## NiPdCoFe in Pmmm, orthorhombic
WC results
net magnetic moment μ: 1.38 μB/atom
lab value: Fe0.25Co0.25Ni0.25Pd0.25 (alloy, Fm-3m): saturation moment per atom 1.458 μB (50 K, isothermal magnetization curve)

## AgSc$_2$GeN$_4$ in P$\bar{6}$m2, hexagonal
DFT (PBEsol) results
unit-cell edge length a: 3.590 Å
c: 9.120 Å
density: 5.325 g/cm³
average distance from each atom to its closest neighbor: 2.032 Å

## SiGe in P3m1, trigonal
GLLB-SC results
m$_h$* (harmonic average over directions): 0.162 m0

## WVSSe$_3$ in P3m1, trigonal, at the lattice parameters of NbWSSe$_3$
DFT-LDA results
D(E) averaged from about 0.2 eV below to about 0.2 eV above E$_F$: 0.417 states/eV per atom
spin polarization near the Fermi level: -39.77 %
largest local magnetic moment (spin contribution): 0.629 Bohr magnetons

## Ga2AlAs3 in Imm2, +1.6% uniaxial strain along [010]
GLLB-SC results
computed VBM–CBM gap: 1.24 eV

## TiHf$_2$GeO$_8$ in P2, monoclinic, uniaxially strained by +0.75% along [001]
DFT (PBEsol) results
remark: doubtful
electron effective mass: 1.13 m0

## ZrPbO$_3$ in Amm2, orthorhombic, uniaxially strained by +2% along [010]
r2SCAN meta-GGA results
electron effective mass: 0.36 m0

## TiScLa$_2$O$_6$ in Fm$\bar{3}$m, cubic, at the lattice parameters of La$_2$ScAlO$_6$
LAK results
D(E) averaged from about 0.2 eV below to about 0.2 eV above E$_F$: 0.431 states/eV per atom

## AuCsO in Cmcm, orthorhombic
rSCAN results
remark: doubtful
m$_h$* (harmonic average over directions): 0.795 m0

## SnSi3 in Fmm2, +1.5% biaxial strain in the (010) plane, other dimensions held
SevenNet-l3i5 (machine-learned potential) results
remark: without LO-TO splitting
highest optical phonon frequency at Γ: 406 1/cm

## Mo$_3$SSe$_3$Te$_2$, 2D slab
revPBE results
remark: doubtful
ionization energy: 5.12 eV

## Ni$_7$PdSi$_8$ in Pm, monoclinic, biaxially strained by -0.5% in the (010) plane
DFT (PBE) results
longest Si bond length in the first coordination shell: 2.793 Å
strain perpendicular to the (010) plane: 0.720 %

## Zr$_2$CN in Pmmn, orthorhombic
SevenNet-l3i5 (machine-learned potential) results
volume per atom: 12.8 Å³ per atom

## YScIn2N4 in Cm, +1.5% shear strain between [001] and [010]
DFT (PBE) results
electron effective mass: 0.15 m0

## Zn$_2$MgO$_3$ in I$\bar{4}$m2, tetragonal
PET-MAD-S 1.6 (machine-learned potential) results
volume per atom: 11.8 Å³ per atom

## Al$_4$Ga$_4$CoGd$_2$ in P4/mmm, tetragonal
MACE-MPA-0 (machine-learned potential) results
C44: 60.40 GPa

## Sc$_5$InYN$_7$ in Cm, monoclinic, biaxially strained by +2% in the (001) plane
PET-OMAD-S (machine-learned potential) results
energy difference ΔE with respect to the unstrained lattice: 11.22 meV per atom
average in-plane normal stress (+ tensile, − compressive): 7.361 GPa

## TiCoGe in P-62m, -1.2% biaxial strain in the (11-20) plane
DFT (PBE) results
volume per atom: 13.6 Å³ per atom

## willemite-II Si$_3$N$_4$, biaxially strained by +2% in the (001) plane
r2SCAN+rVV10 results
energy difference ΔE with respect to the unstrained lattice: 9.532 meV per atom
average in-plane normal stress (+ tensile, − compressive): 8.043 GPa

## Ti2Ru3Al3 in P-4m2, -1.6% biaxial strain in the (100) plane
r2SCAN meta-GGA results
computed VBM–CBM gap: 0.00 eV

## CaCoNiBi2 in I-4m2
MACE-MPA-0 (machine-learned potential) results
remark: doubtful: it relaxed to a cell whose proportions differ from the given one's by over 8%; without LO-TO splitting
highest optical phonon frequency at Γ: 174 1/cm

## Cs$_2$Se$_3$ in Cmc2$_1$, orthorhombic
MACE-MPA-0 (machine-learned potential) results
remark: doubtful: it relaxed to a cell whose proportions differ from the given one's by over 8%
volume per atom: 41.5 Å³ per atom
lab value: volume 37.86 Å³/atom (diffraction)

## SnGeSb$_4$S$_8$ in P1, triclinic
HSE06@PBE results
computed E$_g$ (direct): 1.988 eV

## Mo$_2$SeTe$_3$, 2D slab, uniaxial strain of +0.5% parallel to the shortest primitive vector
r2SCAN meta-GGA results
remark: doubtful
ionization energy: 5.28 eV

## Sn$_5$S$_9$Se, 2D slab, both in-plane lattice constants changed by +1%
r2SCAN meta-GGA results
remark: doubtful
EA: 5.23 eV

## AuAgPdSn in P3m1
SevenNet-l3i5 (machine-learned potential) results
volume per atom: 21.6 Å³ per atom

## Ti$_2$InCsO$_6$ in P4/mmm, tetragonal
DFT (PBE) results
volume per atom: 12.5 Å³ per atom

## TiNiSi4 in Amm2, at 8 GPa
DFT-LDA results
volume per atom: 12.1 Å³ per atom

## ZnMg$_2$Si$_2$ in P2/c, monoclinic
PET-OMAD-S (machine-learned potential) results
lowest optical-branch frequency at the BZ center (negative for an imaginary mode): 63.18 1/cm

## Pt$_5$SSe$_6$Te$_3$ in P3m1, trigonal, biaxially strained by +1% in the (0001) plane
optB88-vdW results
computed VBM–CBM gap: 0.00 eV

## CuGaSe2 in P4/mmm
DFT (PBE) results
D(E) averaged from about 0.2 eV below to about 0.2 eV above E$_F$: 0.392 states/eV per atom
average band velocity magnitude at E$_F$: 7.676 10⁵ m/s

## hcp Pb in P63/mmc
r2SCAN meta-GGA results
remark: doubtful
average band velocity magnitude at E$_F$: 10.67 10⁵ m/s